Formula; Symmetry; Case; lab value; Method; Computed electronic band gap [eV]
Ti2SrB2O7; R32; -1.5% [11-20] uniaxial strain; -; LDA+U; 0.40
In2CdSe4; I-4; cell parameters taken from ZnIn2Se4; unstrained In2CdSe4 (β, I-4): band gap = 1.3 eV (indirect, absorption edge); GGA-PBE; 0.84
Al2GaAs3; Imm2; pressure: 4.5 GPa; -; HSE06@PBE; 1.97
layered TiLiO2; -; cell parameters taken from LiMoO2; -; RPBE+SOC; 0.00
cubic SrTiO3; Pm-3m; -; band gap = 3.26 eV (an indirect gap, at a low temperature, by optical absorption, on a single crystal); HSEsol; 3.22
SnTiPb2O6; I4mm; -; -; LAK; 3.20
Ni6SbSe2; I4mm; cell parameters taken from Ni6SbTe2; -; r²SCAN; 0.00
SnSeS; -; sheet, +3% biaxial strain in its plane; -; HSE06@PBE; 1.72
SrAl2TiO6; P4/mmm; -; -; revTPSS; 0.40
MgNaP; P63mc; +2.25% (0001) biaxial strain; -; HSE06@PBE; 1.68
In3ScO6; R3; +1.5% shear strain between [1-100] and [11-20]; -; HSE03; 3.25
InGaSe2; -; sheet; -; PBE0@PBE; 2.95
MoSi2C3; P63mc; -; -; GGA-PBE; 0.00
Ga3AlSbPAs2; Pm; -0.75% biaxial strain in the (001) plane; -; PBE0@PBE; 1.85
PtPd2; I4/mmm; +2% uniaxial strain along [100], other dimensions held; -; GGA-PBE; 0.00
Ga2SeS; P-6m2; -1.6% uniaxial strain along [1-100]; -; HSE06@PBE; 1.85
Ti2Pt2SSe7; P3m1; -; -; HSE06; 0.00
wurtzite AlN; P63mc; on the lattice of GaN; unstrained AlN (2H, P63mc): band gap = 6.2 eV (300 K); r²SCAN; 4.15
GeBiInSe4; I-4m2; -; -; GGA-PBE; 0.00
vacancy-ordered double perovskite SnCs2Cl6; -; -; band gap = 3.9 eV (vacancy-ordered double perovskite); PBEsol+D3(BJ); 2.57
Ca2HfZrO6; P4/mmm; -; -; LDA; 3.43
VHfO4; Pmc21; +1% [001] uniaxial strain; -; GGA-PBEsol; 0.00
ZnSb; Pbca; cell parameters taken from CdSb; unstrained ZnSb (Pbca): band gap = 0.56 eV (298 K, from conductivity slope or optical absorption edge, not stated which); GGA-PBEsol; 0.00
ReSnSSe3; P3m1; -; -; PBE+D3(BJ); 0.00